Calculated properties

ordered Cd0.25Hg0.25Zn0.5Te in P3m1 by GW (G0W0 from r2SCAN) -> calculated smallest valence-to-conduction band gap at the same k-point 1.158 eV
Al2Se5 in I4/m by rMGGAC -> calculated smallest valence-to-conduction band gap at the same k-point 2.471 eV
BiSeO in I4/mmm by DFT (PBEsol) -> calculated smallest valence-to-conduction band gap at the same k-point 0.499 eV
Hf2SiN4 in P-3m1 by HSE06 hybrid DFT -> calculated smallest valence-to-conduction band gap at the same k-point 0.314 eV
GeSi5 in Imm2, +1% strain applied along the [001] axis by HSE06 hybrid DFT -> calculated smallest valence-to-conduction band gap at the same k-point 1.701 eV
Sr2GeO4 in I4/mmm by HSE06 hybrid DFT -> calculated smallest valence-to-conduction band gap at the same k-point 5.056 eV
AuRb2Cl in Cmcm by CAM-B3LYP -> calculated smallest valence-to-conduction band gap at the same k-point 3.495 eV
post-perovskite MgGeO3 in Cmcm by DD-r2SCANH+SOC -> calculated smallest valence-to-conduction band gap at the same k-point 6.221 eV [experiment: MgGeO3 (Pbca): optical gap 5.68 eV (polycrystal, 295 K, diffuse reflectance)]
thortveitite-type In2Ge2O7 in C2/m, +2.4% shear strain between [100] and [010] by DFT (PBEsol) -> calculated smallest valence-to-conduction band gap at the same k-point 1.989 eV [experiment: unstrained In2Ge2O7 (C2/m): band gap 4.43 eV]
B3 BeSe, (111) biaxial strain, ε = +1.2% by evGW0@r2SCAN -> calculated smallest valence-to-conduction band gap at the same k-point 5.865 eV [experiment: unstrained BeSe (zincblende, F-43m): smallest direct gap 5.5 eV (direct gap at zone centre)]
Cs3TeO4F in P-43m, (111) biaxial strain, ε = -1.5% by DFT (PBEsol) -> calculated smallest valence-to-conduction band gap at the same k-point 3.142 eV
ordered Ga0.5Al0.5P0.5Sb0.5 in Pmm2, +3% equibiaxial strain in (010), other strain components zero by HSE06 hybrid DFT -> calculated smallest valence-to-conduction band gap at the same k-point 0.745 eV
HfK2TeO6 in Fm-3m, +1.2% strain applied along the [001] axis by B3PW91 -> calculated smallest valence-to-conduction band gap at the same k-point 4.433 eV
Al4CdP4Se in R3m by HSE06 hybrid DFT -> calculated smallest valence-to-conduction band gap at the same k-point 3.115 eV
ordered Cd0.5Zn0.5Sn0.5Ge0.5Se2 in Pm by HSE06 hybrid DFT -> calculated smallest valence-to-conduction band gap at the same k-point 1.444 eV, hole effective mass mh* harmonically averaged over directions 0.561 mₑ
alpha-nitrogen (N), under an applied pressure of 1 GPa by HSE06+D3 -> calculated smallest valence-to-conduction band gap at the same k-point 9.365 eV [experiment: N2 (Pa-3): optical gap 8.5 eV (film, 6 K, VUV absorption)]